Q: What does DFT (PBE) give for ordered NiGe0.25Si0.75 (R3) (-0.75% biaxial strain in the (10-10) plane)?
A: The volume is 11.9 Å³/atom.

Task: estimate the r2SCAN meta-GGA result for ordered Cd0.5Zn0.5S0.5Se0.5 (P3m1) (at 4 GPa).
Answer: volume 22.6 Å³/atom

Task: estimate the AM05 result for half-Heusler yttrium platinum antimonide.
Answer: volume 23.1 Å³/atom
Experimentally, YPtSb (F-43m) has a volume of 23.05 Å³/atom (diffraction).

Task: estimate the DFT (PBEsol) result for Hf4CN3 (Pm-3m).
Answer: volume 11.5 Å³/atom

Q: What does PET-OMat-S (machine-learned potential) give for ordered Ga0.5Al0.5N (P3m1) (-2.4% biaxial strain in the (0001) plane)?
A: The volume is 10.8 Å³/atom.

Q: What does DFT (PBE) give for cubic perovskite SrFeO3 (Pm-3m) (spins ferromagnetic)?
A: The volume is 11.5 Å³/atom.

Q: What does PET-OMat-S (machine-learned potential) give for ordered Hf0.25Zr0.25Ti0.5O2 (P2)?
A: The volume is 11.6 Å³/atom.

Q: What does PET-OMAD-S (machine-learned potential) give for ordered W0.5Mo0.5 (C2/m)?
A: The volume is 15.5 Å³/atom.

Q: What does RPBE give for RbCdF3 (Pm-3m) (-0.75% biaxial strain in the (110) plane)?
A: The volume is 19.0 Å³/atom.

Q: What does DFT (PBEsol) give for ordered K0.5Li0.5Ta0.5Nb0.5O3 (R3)?
A: The volume is 12.2 Å³/atom.

Q: What does DFT (PBE) give for rutile titanium dioxide (+3% biaxial strain in the (100) plane)?
A: The volume is 10.9 Å³/atom.
Measurements on unstrained TiO2 (P42/mnm) find a volume of 10.40 Å³/atom (diffraction).

Q: What does GFN1-xTB (tight binding) give for NbTi9 (P-6m2) (at 5 GPa)?
A: The volume is 16.7 Å³/atom.